First-principles data

We ran GW (G₀W₀@PBEsol) on YAlN2 (R3m) and found that its computed bandgap energy is 2.64 eV.
We ran r²SCAN on ordered InAs0.5Sb0.5 (P-4m2, tetragonal) and found that its lowest ω_opt(Γ) (< 0 if imaginary) is 46.11 1/cm.
When ordered NaBa1.5Sr1.5 (R3m, rhombohedral) is calculated with AM05, the formation energy from the elements is 0.04 eV per atom.
We ran GGA-PBEsol on Ti4HfCN4 (R3m, rhombohedral) and found that its mean density of states in a window of roughly ±0.2 eV centred on EF is 0.366 states/eV per atom.
When MoCu5 (Cm) is calculated with PET-OMat-S (machine-learned potential), the lowest ω_opt(Γ) (< 0 if imaginary) is 76.27 1/cm.
When fluorite-type TbH2 ((111) in-plane biaxial strain of -2.25%) is calculated with LDA (VWN) (remark: not the ground state), the magnetic moment per atom is 1.97 μB/atom.
We ran revTPSS on Co3Fe (R-3m, rhombohedral) and found that its magnetic moment per atom is 1.87 μB/atom.
We ran MS2 on rhombohedral Sb and found that its volume is 29.3 Å3/atom. In the lab, Sb (R-3m) shows a volume of 29.96 Å³/atom (4 K, diffraction).